Simulation summary

| Compound | Space group | Case | lab value | Theory | Remark | Calculated band gap [eV] |
|---|---|---|---|---|---|---|
| LiCuAlGaSe4 | Aem2 | - | - | HSE | - | 1.67 |
| HgZn5Te6 | P3m1 | - | - | GLLB-SC | - | 0.95 |
| Mo6SnGa | P4/mmm | - | - | DFT-LDA | - | 0.00 |
| Hf4TiPt3 | Cmmm | - | - | LAK | - | 0.00 |
| ordered Mg0.5Hg0.5S | Cm | +2% biaxial strain in (001), no Poisson relaxation | - | r²SCAN | - | 1.38 |
| Hf2ZrCrN4 | Pmmm | - | - | HSE12s | - | 0.00 |
| LaPtGaN | P4/nmm | +2.4% uniaxial strain along [100], other dimensions held | - | r²SCAN | - | 0.00 |
| ordered AlP0.5As0.5 | P-3m1 | - | - | WC | - | 0.00 |
| CrCo4Ga3 | P4/mmm | - | - | HSE | - | 0.00 |
| Mo4Ir2PtAg | Pmm2 | under biaxial strain of +0.75% in the (001) plane | - | r²SCAN-L | - | 0.00 |
| nickel titanium oxide | R32 | -4.5% biaxial strain in (0001), no Poisson relaxation | - | HSE | not the ground state | 2.80 |
| NBT | C2/m | - | Bi0.5Na0.5TiO3 (rhombohedral perovskite, R3c): band gap 3.07 eV (powder, UV-vis absorption) | HSE | - | 4.11 |
| ScAl3BN5 | R3m | - | - | HSE | - | 4.00 |
| Pt3MoTeSe7 | P3m1 | under 1 GPa | - | DFT-LDA | - | 0.00 |
| Si4H8N2S2 | C2/c | - | - | r²SCAN+rVV10+SOC | - | 3.38 |
| ScInGa2N4 | P4/mmm | - | - | GGA-PBEsol | - | 0.00 |
| Ga6AlN3As4 | Imm2 | strained +2.25% in shear between [010] and [001] | - | N12 | - | 0.00 |
| chalcopyrite zinc silicon diphosphide | I-42d | under biaxial strain of -1.6% in the (110) plane | unstrained ZnSiP2 (chalcopyrite, I-42d): band gap 2.1 eV | GGA-PBEsol | - | 0.95 |
| Mg3Pd4In2 | P-3m1 | - | - | LAK | - | 0.00 |
| InAl4N2P3 | R3m | +2% biaxial strain in (0001), no Poisson relaxation | - | B1WC | - | 0.67 |
| TiV3Mo8 | P-4m2 | - | - | PBEsol+DMFT | - | 0.00 |
| In2B2P3Sb | R3m | - | - | HSE | doubtful | 0.40 |
| Ba2HfOS3 | Immm | +1% biaxial strain in the (001) plane | - | SCAN0 | - | 3.55 |
| C6H2Cl2O4 | P2_1/c | under 1.5 GPa | - | HSE06+D3(BJ) | - | 1.92 |
| AgHf2N3 | P-3m1 | using the NaHf2N3 cell parameters | - | HSE | - | 2.94 |
| MnCo7 | Fm-3m | under biaxial strain of +1% in the (110) plane | - | OFR2 | - | 0.00 |
| HfMoSn2S8 | C2/m | - | - | r²SCAN | - | 0.00 |
| Pd2Zn3 | P-3m1 | - | - | HSE | - | 0.00 |
| PtSi2 | C2/m | - | - | MS-B86bl | - | 0.00 |
| Nb5CoZn4 | P4/mmm | using the Hf5CoZn4 cell parameters | - | r²SCAN | - | 0.00 |
| LiAgIn2Se4 | Fmm2 | - | - | sX-LDA | - | 1.26 |
| C2CdN2Se2 | P2_1/c | - | - | HSE06+D3(BJ) | - | 3.65 |